Computed values

With SevenNet-l3i5 (machine-learned potential), we obtain for a S_{P} center in zinc blende aluminum monophosphide (1 out of 16) a ΔE_sub of -0.59 eV. Calculations on HfSnS4 in Imma, No. 74 with PET-OMAD-S (machine-learned potential) yield an E_f of -0.97 eV/atom. Calculations on WMoSe4 in P-6m2 (under -1.2% of biaxial strain in the (0001) plane) with PBE+D3(BJ) yield an a of 3.240 Å and a lattice parameter c of 12.80 Å. Calculations on a 2D sheet of diantimony trisulfide in R-3m, No. 166 (2-layer slab) with r²SCAN+D3(BJ) yield a cleavage energy E_cl of 0.31 J m-2. Calculations on a 2D sheet of 1T-germanium(II) iodide (layer count 1) with rev-vdW-DF2 yield an ionization potential (IP) of 6.01 eV. With HSE06@PBE, we obtain for a 2D sheet of diantimony triselenide in Pnma, No. 62 (layer count 1) a calculated energy gap of 1.36 eV. When bulk Sb2Se3 (orthorhombic, Pnma) is measured, the band gap is 1.2 eV. With PW91, we obtain for the (11-20) surface plane of Cd3SeTe2 in P3m1, No. 156 (slab thickness = 4.5 Å) a CBM depth below vacuum of 3.43 eV. Calculations on Ta3S5Te in Cm with PBE+D3(BJ) yield an E_f of -1.02 eV/atom. With PBE, we obtain for Sr3CrN3 in P63/m, No. 176 an a of 7.827 Å, a lattice parameter c of 5.252 Å, a ρ_calc of 4.253 g cm⁻³, an average nearest-neighbour interatomic distance of 2.136 Å and a shortest interatomic distance of 1.727 Å. When it is measured, a = 7.724, c = 5.249 Å (single crystal, single-crystal X-ray diffraction). With PBE, we obtain for a F_{O} center (site 1 of 6) in ordered Hf0.25Zr0.75O2 in Pmm2, No. 25 (doped with 12.5% fluorine) an a of 3.597 Å, a unit-cell parameter b of 7.305 Å, a lattice parameter c of 5.242 Å, an average bond length at the dopant site (2 nearest neighbors) of 2.150 Å and a per-atom volume change ΔV/V_0 of -0.274 %. With MACE-MPA-0 (machine-learned potential), we obtain for the (0 0 1) surface plane of LuNi4P2 in P42/mnm, No. 136 (slab thickness = 8.9 Å) a γ_surf of 1.81 J m-2. Calculations on the (1 0 0) surface plane of ordered HgS0.4Se0.4Te0.2 in Imm2, No. 44 (slab thickness = 8.7 Å) with PET-OMat-S (machine-learned potential) yield a γ_surf of 0.11 J m-2. With LDA, we obtain for ordered ZnSe0.5S0.5 in P-4m2, No. 115 a static relative permittivity of 9.5. Calculations on the (1 0 1) surface plane of NaGaSe2 in I4/mcm, No. 140 (slab thickness = 9.9 Å) with optB88-vdW yield a CBM depth below vacuum of 3.41 eV. With PBEsol, we obtain for a Sb_{As} center in Au3AsS3 in R3c, No. 161 (1 out of 4) an a of 10.54 Å, a lattice parameter c of 9.067 Å, an average bond length at the dopant site (3 nearest neighbors) of 2.555 Å and a per-atom volume change ΔV/V_0 of 0.863 %. Calculations on the (100) surface of SnSiO4 in Pmn21 (8.9 Å film) with PBE+D3 yield an ionization potential (IP) of 6.38 eV. Calculations on a sheet of HfZr2TiSe8 in P2/m (1 layer) with optB88-vdW yield a CBM depth below vacuum of 5.47 eV. Calculations on the (1 0 0) surface plane of rutile germanium(IV) oxide in P42/mnm, No. 136 (slab thickness = 13.3 Å) with HSE06@PBE yield a calculated energy gap of 3.73 eV. In experiments on bulk GeO2 (rutile, P42/mnm), the band gap is 4.6 eV (single crystal, spectroscopic ellipsometry). Calculations on HfWN2 in P-6 with MACE-MPA-0 (machine-learned potential) yield an atomic volume of 11.6 A^3/atom. Calculations on a V_{In} (q = 0) center in Cu3In2AlO6 in C2/m, No. 12 (36 atoms per supercell, pure elements as reference) with PBEsol (remark: doubtful) yield an energy of formation of 4.88 eV. With PBE, we obtain for a V_{Mg} (q = 0) center (6-fold site) in Mg2Ti3O8 in P63mc, No. 186 (26 atoms per supercell, pure elements as reference) (remark: doubtful: it includes the strain energy of another functional's geometry) an energy of formation of 9.31 eV. With PBE0, we obtain for the (11-20) surface plane of potassium yttrium tetrafluoride in R-3m, No. 166 (slab thickness = 8.1 Å) a CBM depth below vacuum of 0.58 eV. With PBE, we obtain for the (0 0 1) surface plane of HfPtSi in Pnma, No. 62 (slab thickness = 7.6 Å) an average nearest-neighbour interatomic distance of 2.565 Å, a geometric slab thickness excluding atomic radii of 6.122 Å and a shortest interatomic distance of 2.448 Å. With PBE, we obtain for an As_{Al} (q = 0) center in AlBAs2 in P-4m2, No. 115 (32-atom simulation cell) an average outward relaxation of the first-neighbor shell around the defect of 0.126 Å and a maximum host-atom displacement Δr_max of 0.138 Å. With r2SCAN, we obtain for the (1 0 0) surface plane of gallium(III) antimonide in I-4m2, No. 119 (slab thickness = 13.6 Å) an average nearest-neighbour interatomic distance of 2.796 Å, a geometric slab thickness excluding atomic radii of 11.09 Å and a shortest interatomic distance of 2.777 Å. Calculations on the (0 1 0) surface plane of InAl2PAs2 in Cm, No. 8 (slab thickness = 6.1 Å) with HSE06@PBE yield a calculated smallest valence-to-conduction band gap at the same k-point of 1.398 eV. Calculations on a neutral Si vacancy (site 1 of 4) in ZrTiSi4 in Amm2 (30-atom cell, from the pure elements) with r2SCAN yield an energy of formation of 1.09 eV. Calculations on a V_{S} (q = 0) center (next to 1 Hf and 2 Zr) in a sheet of HfZr2S6 (27-atom simulation cell) with HSE06 yield an ionization potential (IP) of 5.02 eV. Calculations on an As_{S} center in WSSe in P-6m2, No. 187 (1 out of 8) with PBEsol yield a calculated largest energy gap near the Fermi level of 0.641 eV and a calculated energy gap between occupied and unoccupied states of 0.000 eV. Experimentally, WSSe (P3m1) has an optical gap of 1.84 eV (film, 1 layer, photoluminescence band centre). Calculations on Zn substituting for Al in GaAlCO in P3m1 (1 in 9) with LDA (remark: doubtful: it includes the strain energy of another functional's geometry) yield a ΔE_sub of 0.53 eV. With PBE, we obtain for the (0 1 0) surface plane of Ga2AlSb3 in Imm2, No. 44 (slab thickness = 19.5 Å) an ionization potential (IP) of 4.43 eV. With LDA, we obtain for the (11-20) surface of TiClF in P63/mmc (6.1 Å film) a γ_surf of -0.16 J m-2.